Simulation summary

1. GaLuPAs (Pmm2, #25), (010)-plane biaxial strain: +0.8%: PBE0@PBE theoretical band gap 1.6 eV
2. SnSSe (Cm, #8): HSE06 hybrid DFT theoretical band gap 1.2 eV [lab value: SnSSe (alloy, P-3m1): band gap 1.59 eV (nanostructure, diffuse reflectance)]
3. InGa3Al2N6 (indium gallium aluminum nitride) (R3, #146): HSE06@PBE theoretical band gap 3.2 eV
4. Mo3Ru3Al5 (Cm): DFT (PBEsol) theoretical band gap 0.0 eV
5. cubic SrTiO3 (Pm-3m), at 3 GPa: GW (G0W0@PBE) theoretical band gap 3.4 eV [lab value: SrTiO3 (Pm-3m) at ambient pressure: band gap 3.2 eV (powder, photoelectrochemical photocurrent spectrum)]
6. MgCdZn2Se4 (magnesium cadmium zinc selenide) (Pm, #6), in the unit cell of MgCdZn2S4: DFT (PBE) theoretical band gap 1.7 eV
7. TaScLaKO6 (P4mm, #99): DFT (PBEsol) theoretical band gap 2.0 eV
8. VHfNbO6 (vanadium hafnium niobium oxide) (Cm, #8): DFT (PBE) theoretical band gap 0.0 eV
9. InGaO3 (indium gallium oxide) (R-3, #148): PBE0 theoretical band gap 3.7 eV [lab value: InGaO3 (β-Ga2O3 type, C2/m): band gap 3.3 eV (approximate)]
10. Li2PNbS6 (R3, #146), uniaxially strained by -1% along [1-100]: PBE0@PBE (remark: doubtful: the k-points may have missed a band edge, or a crossing of bands) theoretical band gap 2.1 eV
11. GeBi2Te4, 2D sheet, strained +4% along both in-plane axes: DFT (PBEsol) theoretical band gap 0.0 eV
12. PtNi3Si4 (Pm), -2.4% biaxial strain in the (001) plane: PW91 theoretical band gap 0.0 eV
13. CaMg3O8 (R-3): DFT-LDA theoretical band gap 3.2 eV
14. chalcopyrite magnesium silicon phosphide: HSE06@PBE theoretical band gap 1.9 eV [lab value: band gap 2.34 eV (chalcopyrite, UV-vis-NIR transmittance)]
15. HfTiO4 (hafnium titanate) (C2/m, #12), uniaxially strained by +1.5% along [010]: DFT (PBE) theoretical band gap 2.6 eV [lab value: HfTiO4 (orthorhombic, Pbcn): optical gap 3.42 eV (film, as deposited, indirect allowed transition, XPS Hf:Ti 0.48:0.52, optical absorption)]
16. YTaO4 (yttrium tantalate) (Cmmm, #65): GW (G0W0@PBE) theoretical band gap 4.1 eV [lab value: YTaO4 (P2/c): optical gap 5.1 eV (at an unstated temperature, from absorption and luminescence, on a powder)]
17. Ca2BaPAs (P4mm, #99), (100)-plane biaxial strain: -0.8%: HSE06@PBE theoretical band gap 2.3 eV
18. W2CoPtP2 (tungsten cobalt platinum phosphide) (Pmn21, #31), (001)-plane biaxial strain: -1%: revPBE theoretical band gap 0.0 eV
19. SnO2 (tin dioxide) (P42/mnm, #136), in the unit cell of RuO2: HSE06 hybrid DFT theoretical band gap 4.5 eV [lab value: SnO2 (P42/mnm): band gap 3.6 eV (n-type)]
20. Zn2SSe (Ima2, #46): DFT (PBE) theoretical band gap 1.4 eV
21. ScPb2NbO6 (scandium lead niobium oxide) (P4/mmm, #123), in the unit cell of LuPb2NbO6: HSE06 hybrid DFT theoretical band gap 2.5 eV [lab value: unstrained ScPb2NbO6 (alloy, Pm-3m): band gap 3.2 eV (optical absorption edge)]
22. Sr4ZrO6 (strontium zirconium oxide) (R-3c, #167): DFT (PBE) theoretical band gap 3.6 eV
23. Sn2SeTe (Cm), -1.5% uniaxial strain along [001]: DFT-LDA theoretical band gap 0.0 eV
24. MgSnAs2 (magnesium tin arsenide) (R3m, #160): r2SCAN meta-GGA theoretical band gap 0.0 eV